DFT-PBEsol gives YbP in Fm-3m a net magnetization of 0.0 Bohr magnetons per atom.
HSE06+D3 gives Pb2Nb2O3(SeO3)4 in C2/c a cell volume per atom of 15 Å³/atom. As measured, it has a volume of 15.45 Å³/atom (293 K, diffraction).
OFR2 gives PbTaSe2 in P-6m2 a longitudinal velocity of sound of 3.24 km s⁻¹, a transverse elastic wave velocity of 1.54 km s⁻¹ and a Debye temperature (ΘD) of 157 K. In experiments on PbTaSe2 (P-6m2), the Debye temperature is 161 K (from the low-temperature heat capacity, on a single crystal).
HSE06+D3 gives monoclinic TaNi3 a net magnetization of 0.0 Bohr magnetons per atom.
r2SCAN+rVV10 gives Zr2SnC MAX phase in P63/mmc a lattice constant a of 3.365 Å and a unit-cell parameter c of 14.625 Å. As measured, it has a = 3.358, c = 14.57 Å (211 MAX phase).
RPBE gives jamesonite Pb4FeSb6S14 (remark: it relaxed far from the starting structure; in its own antiferromagnetic order) a net magnetization of 0.0 Bohr magnetons per atom.
RPBE predicts that B6P in R-3m has a cell volume per atom of 9 Å³/atom.
r2SCAN+U predicts that siderite (FeCO3) in R-3c has a polycrystalline shear modulus G of 45.9 GPa, an aggregate Young's modulus of 123 GPa and an orientation-averaged Poisson's ratio of 0.335. Experimentally, FeCO3 (R-3c) has a shear modulus of 51 GPa (siderite, isotropic polycrystalline average) and a Poisson's ratio of 0.32 (siderite). Experimentally, FeCO3 (siderite, R-3c) has a Young's modulus of 125 GPa (film, 298 K, average, polycrystalline corrosion scale grown on carbon steel, Vickers micro-indentation).
RPBE predicts that D8m Cr5Si3 has a lattice constant a of 9.125 Å and a unit-cell parameter c of 4.611 Å. Experimentally, it has a = 9.19 Å (tI32).
HSEsol predicts that NaCl-type DyAs has a cell volume per atom of 24 Å³/atom. In experiments on DyAs (Fm-3m), the volume is 24.14 Å³/atom (diffraction).
optB86b-vdW predicts that spinel Na2MoO4 has a cell volume per atom of 13 Å³/atom. Measurements on Na2MoO4 (Fd-3m) find a volume of 13.50 Å³/atom (298 K, diffraction).
optB88-vdW predicts that AuIn2 in Fm-3m has a polycrystalline shear modulus G of 16.4 GPa, an aggregate Young's modulus of 44.5 GPa, an orientation-averaged Poisson's ratio of 0.361, an elastic constant C11 of 74.2 GPa, an elastic constant C12 of 43.0 GPa and an elastic constant C13 of 43.0 GPa.
optB88-vdW predicts that PbFCl-type SrClF has an elastic constant C33 of 77.8 GPa, an elastic constant C44 of 28.6 GPa and an elastic constant C66 of 31.9 GPa. Measurements on it find a C33 of 76.8 GPa (ultrasonic and Brillouin scattering), a C44 of 28.7 GPa (ultrasonic and Brillouin scattering) and a C66 of 31.5 GPa (ultrasonic and Brillouin scattering).
vdW-DF-cx gives LaAu in Pnma a cell volume per atom of 27 Å³/atom.
DFT (LDA) gives trirutile-type NiTa2O6 a static dielectric constant ε0 of 30. As measured, NiTa2O6 (P42/mnm) has a static permittivity of 25 (ceramic, at microwave frequencies).
revPBE+D3 gives spinel LiTi2O4 a lattice constant a of 8.342 Å. In the lab, LiTi2O4 (Fd-3m) shows a = 8.405 Å (spinel, powder X-ray diffraction).
vdW-DF3-opt2 gives VMoO5 in P4/n a calculated minimum direct band gap of 0.52 eV. As measured, it has an optical gap of 0.9 eV (direct allowed plot, lower of two edges, photoacoustic spectroscopy).
revPBE+D3 predicts that EuOs4Sb12 in Im-3 has a spin contribution to the Eu magnetic moment of 6.79 Bohr magnetons and a spin contribution to the Os magnetic moment of 0.07 Bohr magnetons.
PBE0 predicts that cubic perovskite BaZrO3 has a polycrystalline shear modulus G of 102 GPa, an aggregate Young's modulus of 254 GPa, an orientation-averaged Poisson's ratio of 0.244, an elastic constant C11 of 322 GPa, an elastic constant C12 of 87.7 GPa and an elastic constant C13 of 87.7 GPa. As measured, BaZrO3 (Pm-3m) has a shear modulus of 103 GPa, a Young's modulus of 240.5 GPa (polycrystal, 96% dense, 298 K) and a Poisson's ratio of 0.237 (polycrystal, 96% dense, 298 K).
r2SCANh predicts that double perovskite Ba2CoWO6 has a spin contribution to the Co magnetic moment of 2.65 Bohr magnetons. Experimentally, it has an ordered moment of 2 μB (for Co, at 2 K, by neutron diffraction, on a powder).
r2SCAN-L gives K4Ge(P2S6)2 in C2/c a cell volume per atom of 26 Å³/atom. Measurements on it find a volume of 25.91 Å³/atom (293 K, diffraction).
SCAN gives cubic ThO2 a calculated bandgap of 4.9 eV. Experimentally, it has an optical gap of 6.0 eV (approximate value).
DFT-PBEsol gives baghdadite (Ca3ZrSi2O9) a static dielectric constant ε0 of 13. When Ca3ZrSi2O9 (P21/c) is measured, the static permittivity is 10.6 (ceramic, at microwave frequency).
r2SCAN+D4 predicts that AgVO2(IO3)2 in Pccn has a lattice constant a of 10.683 Å, a unit-cell parameter b of 17.376 Å and a unit-cell parameter c of 14.086 Å.
r2SCAN+rVV10 predicts that Sr2(VO)3(SeO3)5 in Pnma has a calculated bandgap of 1.8 eV.
DFT-PBEsol predicts that YB6 in Pm-3m has a compression modulus of 178 GPa. Experimentally, it has a bulk modulus of 165.9 GPa (cubic CaB6-type, 300 K, synchrotron X-ray diffraction in diamond anvil cell).
AM05 gives CsLiSO4 in Pnma a cell volume per atom of 17 Å³/atom. Measurements on it find a volume of 16.25 Å³/atom (diffraction).
DFT (LDA) predicts that anti-CdCl2-type Y2C has a cell volume per atom of 22 Å³/atom. When it is measured, the volume is 22.71 Å³/atom (diffraction).
DFT-PBEsol gives K2EuSiSe5 in P21/c a heat of formation of -1.1 eV atom⁻¹.
DFT-PBE gives LaCu2 in P6/mmm a lattice constant a of 4.346 Å and a unit-cell parameter c of 3.853 Å. In experiments on it, a = 4.345, c = 3.819 Å (diffraction).
DD-r2SCANH predicts that alpha-Al2O3 (single point on the r2SCAN geometry) has a calculated bandgap of 10.2 eV. In experiments on it, the band gap is 8.7 eV (hR10, ceramic, >99% purity).
r2SCAN+rVV10 predicts that h-LuMnO3 in P63cm has a net magnetization of 0.3 Bohr magnetons per atom.